{"formula": "Sn3InMg4Ba2", "sg": "No. 115", "xc": "PET-OMat-S (machine-learned potential)", "remark": "without LO-TO splitting", "highest Γ-point phonon frequency [cm⁻¹]": 248}
{"formula": "NbY3O7", "sg": "No. 63", "case": "under biaxial strain of +1.6% in the (001) plane", "xc": "PBE0", "theoretical energy band gap [eV]": 5.2}
{"formula": "SnHfSi4CGe5", "sg": "No. 146", "xc": "MACE-MPA-0 (machine-learned potential)", "remark": "doubtful: it relaxed to a cell whose proportions differ from the given one's by over 8%", "volume [Å³ per atom]": 19}
{"formula": "NbPt", "sg": "Pmma", "xc": "PBEsol+DMFT", "largest local d moment surviving at long times in the paramagnet [μB]": 0.159, "instantaneous d-shell moment (maximum over sites) [μB]": 1.743, "mass enhancement m*/m": 1.128}
{"formula": "Mg2Cd3Se4Te", "sg": "No. 44", "xc": "GGA-PBEsol", "mh* (harmonic average over directions) [m0]": 0.466, "G_VRH [GPa]": 14.86, "modulus of elasticity (Hill average) [GPa]": 40.34, "ν (Hill average)": 0.357, "longitudinal wave speed cL in a polycrystal [km s⁻¹]": 3.713}
{"formula": "Zr3TeS5", "sg": "No. 157", "xc": "HSE12", "theoretical energy band gap [eV]": 1.6}
{"formula": "Mo8NbTa", "sg": "No. 83", "case": "under biaxial strain of -0.5% in the (100) plane", "xc": "r²SCAN", "theoretical energy band gap [eV]": 0.0}
{"formula": "InGeTe3", "sg": "No. 148", "case": "(0001) plane strained biaxially by -4.5%, remaining dimensions unchanged", "xc": "PBEsol0", "remark": "doubtful", "theoretical energy band gap [eV]": 1.2}
{"formula": "Ni5Co5Fe2", "sg": "No. 12", "case": "under biaxial strain of +1% in the (010) plane", "xc": "GGA-PBEsol", "lattice constant a [angstrom]": 10.49, "b lattice parameter [angstrom]": 3.467, "unit-cell parameter c [angstrom]": 7.818, "density [g/cm³]": 9.124, "average nearest-neighbor distance ⟨dNN⟩ [angstrom]": 2.447, "smallest first-neighbour distance of nickel [angstrom]": 2.446}
{"formula": "HgAgKS2", "sg": "No. 1", "xc": "DFT-LDA", "remark": "doubtful: it includes the strain energy of another functional's geometry", "formation energy per atom [eV atom⁻¹]": -0.5}
{"formula": "NbS", "sg": "P-6m2", "case": "+0.75% uniaxial strain along [1-100]", "xc": "LDA (VWN)", "DOS near EF (about ±0.2 eV) [states/eV per atom]": 0.630, "⟨vF⟩ [10⁵ m/s]": 5.573}
{"formula": "L12 Rh3V", "xc": "OFR2", "volume [Å³ per atom]": 13, "expt.": "volume 13.66 Å³/atom (diffraction)"}